Computed values

LaLuO3 in Pnma, +2% biaxial strain in the (001) plane by ωB97X → calculated direct band gap 11.34 eV; vs observed: unstrained LaLuO3 (perovskite, Pnma): optical gap = 5.6 eV
In<sub>4</sub>Al<sub>3</sub>GaO<sub>12</sub> in No. 2 by B3LYP → calculated direct band gap 4.128 eV
InGaAl2N4 in Cm by TASK → calculated direct band gap 2.843 eV
AgAlO2 in P63/mmc, +3% uniaxial strain along [0001] by HISS → calculated direct band gap 4.321 eV
GeBi2SeTe3 in R3m, +3.6% biaxial strain in the (11-20) plane by r2SCAN+rVV10 (remark: doubtful: the gap is so narrow that the bands may be crossed or inverted) → calculated direct band gap 0.259 eV
Fr<sub>2</sub>CuBr<sub>5</sub> in No. 123 by HSE06 (remark: doubtful: it relaxed to a cell whose proportions differ from the given one's by over 8%) → calculated direct band gap 0.507 eV, Voigt–Reuss–Hill shear modulus 4.00 GPa, modulus of elasticity (Hill average) 10.39 GPa, elastic stiffness c11 19.73 GPa, elastic stiffness c12 1.95 GPa, elastic stiffness c13 3.95 GPa
In<sub>3</sub>Ga<sub>5</sub>P<sub>2</sub>As<sub>6</sub> in No. 160, +3.6% shear strain between [1-100] and [0001] by HSE06 → calculated direct band gap 0.633 eV, strain energy 3.386 meV/atom, τ 1.228 GPa
InAlSb2 in P3m1, +3% biaxial strain in the (11-20) plane by HSE06 → calculated direct band gap 0.370 eV
SiSn in P63mc, -1.5% biaxial strain in the (0001) plane, other dimensions held by DSH → calculated direct band gap 1.129 eV
Cu<sub>2</sub>ZnSiS<sub>2</sub>Te<sub>2</sub> in No. 5, +1.5% biaxial strain in the (001) plane, other dimensions held by vdW-DF-cx → calculated direct band gap 0.664 eV
rhombohedral barium bismuthate in No. 148, +1.5% biaxial strain in the (11-20) plane by HSE03 (remark: doubtful: the cells may differ in a second way, such as a distortion that only some of them made, so their differences needn't come from the stated change) → calculated direct band gap 1.615 eV
BaMgSbF in No. 129 by MS2 → calculated direct band gap 1.362 eV
Pb3SnS4 in R-3m, on the lattice of Pb3SnSe4 by PBEsol → calculated direct band gap 0.282 eV
strontium molybdate (SrMoO<sub>4</sub>) in No. 166 by PBEsol+U → calculated direct band gap 1.745 eV
HgZn<sub>4</sub>Se<sub>2</sub>Te<sub>3</sub> in No. 160, +1.2% uniaxial strain along [11-20] by GW (G₀W₀@r2SCAN) → calculated direct band gap 0.645 eV
ScAg<sub>3</sub>As<sub>2</sub>O<sub>8</sub> in No. 12, +3% uniaxial strain along [010] by LDA → calculated direct band gap 1.151 eV
indium tantalate (InTaO<sub>4</sub>) in No. 88, on the lattice of BiTaO4 by HSE06 → calculated direct band gap 3.991 eV
YNbO4 in I41/amd by TASK → calculated direct band gap 5.221 eV; vs observed: YNbO4 (monoclinic fergusonite, C2/c): band gap = 4.56 eV (powder, 300 K, diffuse reflectance)
t-lanthanum niobate by HSE06 → calculated direct band gap 5.845 eV; vs observed: LaNbO4 (monoclinic fergusonite, C2/c): band gap = 4.35 eV (powder, UV-vis diffuse reflectance)
HfGeO4 in Cmmm, +3% biaxial strain in the (001) plane, other dimensions held by evGW0@r2SCAN → calculated direct band gap 3.572 eV
YInSe<sub>2</sub> in No. 160 by HSE06 → calculated direct band gap 2.337 eV
CuBiZrS<sub>4</sub> in No. 74 by HSE06 → calculated direct band gap 1.178 eV, directionally averaged hole effective mass (harmonic mean) 0.332 mₑ
sudovikovite (platinum diselenide), on the lattice of CrSe2 by r2SCAN+rVV10 → calculated direct band gap 0.822 eV
Pb<sub>2</sub>SnZnTe<sub>4</sub> in No. 6 by HISS → calculated direct band gap 1.695 eV
CsK<sub>3</sub>S<sub>2</sub> in No. 115 by PBEsol → calculated direct band gap 2.166 eV
KNaLi<sub>2</sub>Se<sub>2</sub> in No. 99 by HSE06 → calculated direct band gap 3.142 eV
MgCd7SSe7 in P3m1, -1.5% biaxial strain in the (0001) plane, other dimensions held by DD-PBE0 → calculated direct band gap 1.839 eV
InPO<sub>2</sub>S<sub>2</sub> in No. 1, on the lattice of GaPO2S2 by PBEsol → calculated direct band gap 2.697 eV
BAl<sub>2</sub>N<sub>3</sub> in No. 9, +2% biaxial strain in the (100) plane by r2SCAN+D4 → calculated direct band gap 3.831 eV
InGaS<sub>2</sub>Se in No. 8, +2.25% biaxial strain in the (001) plane, other dimensions held by HSE06 → calculated direct band gap 1.458 eV, strain energy 5.748 meV/atom, ⟨σ<sub>∥</sub>⟩ (tension positive) 1.517 GPa
HgGa4P4Se in R3m by evGW0@r2SCAN → calculated direct band gap 1.675 eV
NaCaLuH<sub>6</sub> in No. 174, -0.5% biaxial strain in the (0001) plane by PBEsol → calculated direct band gap 3.488 eV